The (110) surface of DyRb2P5O15 [Cc] was studied in r²SCAN (remark: may be polar), where its surface energy per unit area equals 0.80 J m⁻².
Within Boltzmann equation in r2SCAN, the lanthanum scandium telluride LaSc3Te6 [P21/m] is found to have a Wigner coherence term as a fraction of the total lattice thermal conductivity at room temperature (r2SCAN, Boltzmann transport) of 12.95 %, a ratio of largest to smallest principal lattice thermal conductivity at room temperature from the phonon Boltzmann equation at the r²SCAN level of 2.37, a 300 K lattice thermal conductivity (LTC) in the lowest-κ direction from r2SCAN Boltzmann transport calculations of 0.96 W/mK, a mean fractional phonon linewidth at room temperature from r²SCAN Boltzmann transport calculations of 2.06 % and a directionally averaged lattice contribution to the thermal conductivity at room temperature (DFT, r2SCAN) of 1.55 W/mK.
Within r²SCAN, the (11-20) surface of Hf2ZrCo9 intermetallic [R-3m] is found to have a surface energy per unit area of 2.40 J m⁻².
The (100) surface of iron gallium boride Fe6Ga2B [Fm-3m] was studied in r²SCAN, where its surface energy per unit area equals 1.85 J m⁻².
HgCu2SiTe3Se [Cm] was studied in r2SCAN+rVV10, where its largest eigenvalue of κ_lat (r2SCAN, phonon BTE, T = 300 K) equals 1.98 W/mK.
Within HSE, spinel MgRh2O4 [Fd-3m] is found to have a calculated VBM–CBM gap of 3.14 eV.
Within Boltzmann equation in the hybrid HSE06, beta′-MoO3 [P21/c] is found to have a κ_C/(κ_P + κ_C) at room temperature (phonon BTE, HSE06) of 21.34 %, a HSE06 Boltzmann-transport lattice thermal conductivity anisotropy (highest/lowest direction) at room temperature of 2.42, a HSE06 Boltzmann-transport lattice thermal conductivity κ_l along the poorest-conducting direction at room temperature of 3.16 W/mK, a phonon ⟨Γ/ω⟩ at room temperature (HSE06, BTE) of 3.37 %, an average κ_L at room temperature (HSE06, BTE) of 4.85 W/mK and a directionally averaged HSE06 κ_L at room temperature with 20 nm grains of 3.88 W/mK.
Within r2SCAN+rVV10, orthorhombic ZnSiN2 [Pna21] is found to have a largest eigenvalue of κ_lat (r2SCAN, phonon BTE, T = 300 K) of 63.71 W/mK.
Li2P2S6 [P21/c] was studied in HSE, where its calculated smallest valence-to-conduction band separation at the same k-point equals 3.19 eV.
Within r²SCAN, antiperovskite AlTi3C is found to have a G of 109 GPa and an elastic modulus (E) of 266 GPa. When it is measured, the shear modulus is 83.4 GPa (powder) and the Young's modulus is 208.9 GPa (powder).
Within r²SCAN, Li2Si2O5 [Ccc2] is found to have an attenuation length at a wavelength of 30.4 nm from time-dependent DFT of 26.8 nm, an attenuation length at a wavelength of 58.4 nm from time-dependent DFT of 8.4 nm, a TD-DFT reflectivity R at λ = 30.4 nm of 0.52 %, a TD-DFT reflectivity R at λ = 58.4 nm of 10.9 % and a ratio of the absorption depth at 30.4 nm to that at 58.4 nm of 3.2.
Within LDA, Nb5Se8 [C2/m] is found to have a mean atomic volume of 19.5 Å³ per atom.
Within Boltzmann equation in r2SCAN, Al2TeS2 [I41md] is found to have a Wigner coherence term as a fraction of the total lattice thermal conductivity at room temperature (r2SCAN, Boltzmann transport) of 1.88 %, a ratio of largest to smallest principal lattice thermal conductivity at room temperature from the phonon Boltzmann equation at the r²SCAN level of 1.07, a 300 K lattice thermal conductivity (LTC) in the lowest-κ direction from r2SCAN Boltzmann transport calculations of 5.01 W/mK, a mean fractional phonon linewidth at room temperature from r²SCAN Boltzmann transport calculations of 0.98 % and a directionally averaged lattice contribution to the thermal conductivity at room temperature (DFT, r2SCAN) of 5.13 W/mK.
LaHS [P63/mmc] was studied in r²SCAN, where its E_form equals -1.85 eV atom⁻¹.
the zinc indium gallium oxide Zn2InGaO5 [P63/mmc] was studied in derived from AMSET without the carriers' screening of phonons (r2SCAN's bands fitted to HSE06's, with spin-orbit coupling), and from the phonons' Boltzmann equation (r2SCAN), where its n-type zT_max at 600 K with κ_lat extrapolated from 300 K equals 0.013.
the calcium gallium arsenide Ca3GaAs3 [Pnma] was studied in an optimally tuned hybrid (PBE-based, with a spin-orbit correction), where its calculated difference between the minimum direct gap and the fundamental gap with the optimally tuned hybrid functional equals 0.00 eV.
Within r2SCANh, of the electrons alone, at long wavelengths, beta-TaON is found to have a birefringence magnitude of 0.259 and an optical index n of 2.713.
wurtzite GaN was studied in HSE, where its E_form equals -0.56 eV atom⁻¹. Experiment gives GaN (P63mc) a formation enthalpy of -37.7 kcal/mol, or -0.817 eV/atom (N2 equilibrium pressure).
Within r²SCAN, the scandium cobalt carbide ScCo3C [Pm-3m] is found to have a density ρ of 6.90 g/cm^3, an energy relative to competing phases of 85 meV atom⁻¹, a cohesive energy of 5.32 eV atom⁻¹ and an electronic density of states at the Fermi level N(E_F) of 0.45 per eV per atom.
Within r2SCAN+rVV10, the (10-1) surface of barium vanadium sulfide Ba2VS4 [P21/m] is found to have a surface energy per unit area of 0.41 J m⁻².
Within r2SCAN+U, the (100) surface of alpha-Cr2BaO7 (no spin) (remark: perhaps lowered by a distortion) is found to have a surface energy per unit area of 0.34 J m⁻².
Within r2SCANh, the zinc zirconium oxide Zn2Zr3O8 [P63mc] is found to have a calculated smallest valence-to-conduction band separation at the same k-point of 4.80 eV, a calculated electronic band gap E_g with SOC included of 4.76 eV, a density ρ of 5.45 g/cm^3 and an energy relative to competing phases of 171 meV atom⁻¹.
Within r²SCAN, Ca3Mg2Zn9 intermetallic [Immm] is found to have a magnetization M of 0.00 Bohr magnetons per atom.
Within r2SCAN+U, Cu2VO7As [Cm] is found to have a maximum zone-center phonon frequency without the nonanalytic correction of 987 cm^-1, a ratio of strongest-line to total infrared intensity (I_max/I_tot) of 17 %, an integrated molar absorption coefficient of the strongest IR line of 1543 km/mol per formula unit and a volume-normalised total infrared band strength of 68.40 km/mol per Å³.
MnGeO4 [I41md] was studied in r2SCAN+U, where its mean atomic volume equals 9.3 Å³ per atom.
Within r²SCAN, the barium rhodium oxide Ba4RhO6 [I4/mmm] is found to have a density ρ of 6.45 g/cm^3, an energy relative to competing phases of 15 meV atom⁻¹, a cohesive energy of 5.16 eV atom⁻¹ and an electronic density of states at the Fermi level N(E_F) of 0.24 per eV per atom.
the vanadium oxide VO [Pmmn] (temperature: 300, mass of: O, mass: 51.0) was studied in Boltzmann equation in r2SCAN+U, with O's mass set to 51 (remark: without scattering by spins), where its r2SCAN+U Boltzmann-transport lattice thermal conductivity κ_lat at room temperature, averaged over x, y and z, with the mass of one element artificially changed equals 68.81 W/mK, its phonon thermal conductivity κ_ph in the best heat-conducting direction at room temperature with the mass of one atomic species altered (Boltzmann transport, r2SCAN with a Hubbard U correction) equals 82.19 W/mK, its r2SCAN+U BTE phonon thermal conductivity κ_ph in the direction of poorest heat conduction at room temperature, with one element's atomic mass changed equals 61.30 W/mK, its max/min anisotropy of κ_lat at room temperature from the r2SCAN+U phonon BTE with mass substitution on one element equals 1.34, its average isotopically pure lattice thermal conductivity at room temperature (BTE, r2SCAN+U, atomic mass of one element modified) equals 69.41 W/mK and its κ_L along a at room temperature (r2SCAN+U BTE, one element's mass changed) equals 82.19 W/mK.
Y3Ni6Zn2 [Im-3m] was studied in r²SCAN, where its intermediate-to-maximum principal plasma frequency ratio equals 1, its solar absorptivity of a planar surface equals 39 %, its luminous transmittance in daylight (200 nm film) equals 0.00 %, its plasmonic figure of merit −ε′/ε″ at 555 nm equals 0.52, its 555 nm reflectivity equals 64 % and its variation of reflectance R with polarisation at 555 nm equals 0 points.
Within r²SCAN, the (11-1) surface of cesium ruthenium oxide Cs4RuO5 [C2] is found to have a surface energy per unit area of 0.22 J m⁻².
the magnesium nickel tungsten oxide MgNi2W3O12 [P2/c] was studied in r2SCAN+U, where its maximum atomic magnetic moment μ_max equals 1.71 μ_B, its saturation magnetization equals 0.00 T and its energy by which FM order is favored over the best competing order equals -4 meV per magnetic atom.
GeVO5P [P-1] was studied in Boltzmann equation in r2SCAN+U (remark: without scattering by spins), where its ratio of maximum to minimum directional lattice thermal conductivity at room temperature from the Boltzmann transport equation with r2SCAN+U equals 1.46, its lattice thermal conductivity along the least conductive direction at room temperature (BTE, r2SCAN+U) equals 3.24 W/mK and its isotropically averaged lattice contribution to the thermal conductivity at room temperature (DFT+U, r2SCAN functional) equals 3.87 W/mK.
stephanite (Ag5SbS4) was studied in HSE, where its calculated smallest valence-to-conduction band separation at the same k-point equals 1.57 eV. In experiments on it, the band gap is 1.6 eV (stephanite).